Mg4STe3 (space group R3m) was studied in r²SCAN, where its V/N equals 30.8 A^3/atom.
Ba₂O₅I (space group #5) was studied in HSE06, where its V/N equals 21.1 A^3/atom.
Within HSE06, RbCsBr2 (space group R-3m) is found to have a V/N of 45.9 A^3/atom.
Within PET-MAD-S 1.6 (machine-learned potential), Zn₃BeSe₂Te₂ (space group #25) (under 3 GPa pressure) is found to have a V/N of 22.9 A^3/atom.
As measured, BN (P63/mmc) has a volume of 9.04 Å³/atom (diffraction). h-BN was studied in vdW-DF3-opt1, where its V/N equals 8.8 A^3/atom.
Co4PtAl5 (space group P4/mmm) was studied in HSE06, where its V/N equals 11.8 A^3/atom.
Within PBEsol, Hf3TiPd2 (space group P4mm) (-0.8% biaxial strain in the (001) plane) is found to have a V/N of 18.0 A^3/atom.
Within PBEsol+D3(BJ), AlBAs2 (space group P-4m2) (-1.5% biaxial strain in the (001) plane) is found to have a V/N of 17.2 A^3/atom.